| crystal | space group | case | functional | atomic volume [Å³ per atom] | expt. |
|---|---|---|---|---|---|
| BeZnSTe | R3m | - | PBEsol | 20.9 | - |
| LiH | Fm-3m | - | MS2 | 7.9 | volume = 8.16 Å³/atom (diffraction) |
| rock-salt CaS | Fm-3m | +1.6% biaxial strain in the (001) plane | LDA | 22.3 | unstrained CaS (Fm-3m): volume = 23.03 Å³/atom (diffraction) |
| Mg2RhAu | P4/mmm | - | PET-OMAD-S (machine-learned potential) | 15.6 | - |
| rock-salt HfC | Fm-3m | - | PBE | 12.6 | - |
| sodium indate | R-3m, no. 166 | - | PBE | 15.8 | - |
| cubic boron monoarsenide | - | at p = 6 GPa | r2SCAN | 13.2 | BAs (F-43m) at ambient pressure: volume = 13.63 Å³/atom (diffraction) |
| Ti2ZrC3 | I4/mmm, no. 139 | - | LDA | 10.7 | - |
| Cu2ScGaO4 | R-3m, no. 166 | 1/1 superlattice | r2SCAN | 11.9 | - |
| antifluorite disodium selenide | - | biaxially strained by +3% in the (001) plane | SevenNet-0 (machine-learned potential) | 28.4 | unstrained Na2Se (Fm-3m): volume = 26.31 Å³/atom (diffraction) |
| ZB indium monophosphide | - | biaxially strained by -0.75% in the (001) plane | PET-MAD-S 1.6 (machine-learned potential) | 25.6 | unstrained InP (F-43m): volume = 25.03 Å³/atom (diffraction) |
| CsCl-type VRu | - | - | TPSS | 13.3 | volume = 13.50 Å³/atom (diffraction) |